Calculated properties

crystal  space group  method  result  expt.
GePBr  Pnma, orthorhombic  r2SCAN  V/N 27 Å^3/atom  -
CaTi5O11  Pnma, orthorhombic  r2SCAN  bulk elastic modulus 178 GPa  -
GaRe3N6  P6322, hexagonal  r2SCAN  shear modulus G 127 GPa; modulus of elasticity 318 GPa  -
MgMnO3  R-3, rhombohedral  r²SCAN+U  max. atomic moment 2.64 μB; Js 0.72 T; E(lowest non-FM order) − E(FM) 2 meV per magnetic atom  ordered moment = 2.527 μB (for Mn, 3 K, powder neutron diffraction)